[WC] monoclinic SiGe₂S₆ (C2) (remark: doubtful: it includes the strain energy of another functional's geometry): energy of formation = -0.4 eV per atom
[PBEsol] GeSiO4 (Pmn21), (100) surface, 7.0 Å film: surface energy = 2.5 J/m²
[MACE-MPA-0 (machine-learned potential)] orthorhombic ordered Sn₀.₅Si₀.₁₂₅Ge₀.₃₇₅O₂ (Immm): shear modulus (Hill average) = 108.6 GPa, Young's modulus (Hill average) = 275.0 GPa, highest zone-centre vibration of the computed cell = 757.0 cm⁻¹, energy of mixing from SnGeO4 and SnSiO4 in the Cmmm structure = 1.669 meV/atom
[r²SCAN] orthorhombic Li₂PdO₂ (Immm): calculated band gap = 1.6 eV
[PBE] trigonal TiCrSe₂ (P3̄m1), (112̄0) facet, film thickness 5.4 Å (remark: doubtful: it includes the strain energy of another functional's geometry): surface energy = 0.6 J/m²
[PBEsol] tetragonal LaNbO₄ (I4₁/a), (001) facet, film thickness 8.6 Å: mean distance to the nearest neighbour = 1.950 Å, distance between the film's outermost nuclei = 7.467 Å, shortest distance between two atoms = 1.823 Å
[PBEsol] PtPdGeSi (Pmn21), neutral Pd vacancy, 32-atom cell: density of states within about 0.4 eV of the Fermi level = 0.278 states/eV per atom
[PBE] orthorhombic Cd₂ZnSeTe₂ (Imm2), copper-on-zinc substitution (CuZn), 1 out of 5: calculated widest gap near the Fermi level = 0.777 eV, calculated gap between filled and empty levels = 0.000 eV
[PBE+D3(BJ)] Sb3GaSe2Te4 (Cm), sheet, 1 layer: energy of formation = -0.1 eV per atom
[PBE] hexagonal Rb₃Cl₂Br (P6̄m2), selenium-on-bromine substitution (SeBr), 1 out of 4: net spin moment of the cell = 1 μB, largest spin moment on one atom = 0.496 μB
[optB88-vdW] cubic KMgH₃ (Pm3̄m), barium-on-potassium substitution (BaK), 1 out of 8: calculated widest gap near the Fermi level = 2.597 eV, calculated gap between filled and empty levels = 0.000 eV
[PBEsol] tetragonal MoGeSi (I4mm), manganese-on-molybdenum substitution (MnMo), 1 out of 9: substitution energy = 1.0 eV
[PBE+D3] zincblende AlP (F4̄3m), arsenic-on-phosphorus substitution (AsP), 1 out of 16: substitution energy = 0.4 eV
[PBEsol] BiSb₅Se₆Te₃, two-dimensional crystal: ionization potential = 5.6 eV
[PBE] ordered WSe₁.₅Te₀.₅, two-dimensional crystal (remark: doubtful): electron affinity = 3.4 eV
[HSE06@PBE] monoclinic SiP (C2/m), two-dimensional crystal, 1L: calculated smallest direct gap = 2.676 eV [experimental value: bulk SiP (Cmc21): band gap 1.71 eV]
[PBE] monoclinic TiAl₄ (C2/m), (100) facet, film thickness 10.8 Å: density of states within about 0.2 eV of the Fermi level = 0.550 states/eV per atom
[PW91] Al (Fm-3m), (311) surface, 10.9 Å film (remark: doubtful: it includes the strain energy of another functional's geometry): surface energy = 0.9 J/m² [experimental value: Al (Fm-3m): mean surface energy 0.98 J/m² (solid-vapor surface)]
[LDA] rhombohedral ordered ZnS₀.₅Se₀.₅ (R3m): calculated smallest direct gap = 1.585 eV
[LDA] Hf3ZrN4 (Cm), neutral Hf-on-Zr antisite, 40-atom cell: density of states within about 0.4 eV of the Fermi level = 0.248 states/eV per atom
[PET-OMat-S (machine-learned potential)] ZrMn₂ Laves phase: energy of formation = -0.2 eV per atom [experimental value: formation enthalpy -66.6 kJ/mol, or -0.2301 eV/atom (high-temperature drop calorimetry)]
[r²SCAN+rVV10] Al2GeSiO7 (Cm), Fe substituting for Si, 1 in 4: net spin moment of the cell = 4 μB, largest spin moment on one atom = 2.834 μB
[RPBE] AlBN2 (Pmc21), neutral H interstitial, 64-atom cell: net spin moment of the cell = 1 μB, largest spin moment on one atom = 0.267 μB
[optB88-vdW] hexagonal ordered W₀.₅Mo₀.₅Se₂ (P6̄m2), neutral molybdenum antisite on the tungsten site (MoW), biaxially strained by +0.75% in the (0001) plane, supercell of 24 atoms, pure-element chemical potentials (remark: doubtful: it includes the strain energy of another functional's geometry): defect formation energy = -0.4 eV